| Crystal | Symmetry | experiment | Theory | Result |
|---|---|---|---|---|
| orthorhombic Sr$_{2}$Si$_{5}$N$_{8}$ | No. 31 | - | BEEF-vdW | volume 12.4 Å³ per atom |
| rock-salt SnTe | Fm-3m | band gap 0.2 eV | rVV10 | computed least direct gap 0.12 eV |